| crystal | symmetry | case | method | remark | volume [Å³ per atom] | experiment |
|---|---|---|---|---|---|---|
| C₂H₈ClN₅O | P1̄ | ε_[001] = -3%, uniaxial | r²SCAN+D3(BJ) | - | 9.4 | unstrained C2H8ClN5O (P-1): volume = 9.67 Å³/atom (120 K, diffraction) |
| aluminum sulfide (Al₂S₃) | I4₁md | - | r²SCAN | - | 23.9 | - |
| potassium tetratitanate (K₂Ti₄O₉) | C2/m | ε_[010] = -1.2%, uniaxial | HSE06 | - | 13.3 | - |
| MgO₄ | P2/m | - | PBEsol | - | 11.5 | - |
| NbMoRuCo | F4̄3m | - | PBEsol | - | 14.0 | - |
| thortveitite-type indium disilicate | - | - | PET-OMAD-S (machine-learned potential) | - | 12.0 | volume = 11.89 Å³/atom (300 K, diffraction) |
| ordered Cd₀.₅Zn₀.₅Te | P3m1 | - | SevenNet-0 (machine-learned potential) | - | 32.9 | - |
| Sr3TaN3 | Cmcm | - | vdW-DF2 | - | 21.3 | - |
| NaBi₂S₃F | P2₁/m | - | r²SCAN | - | 22.9 | - |
| Ti2Pd2GaSb | Ama2 | - | r²SCAN | - | 18.6 | - |
| VTi₂Si₂C₅ | P3m1 | under biaxial strain of +1.5% in the (112̄0) plane | HSE06 | doubtful | 11.8 | - |
| Ti₅TaCo₆ | Cmmm | - | PBEsol | - | 12.9 | - |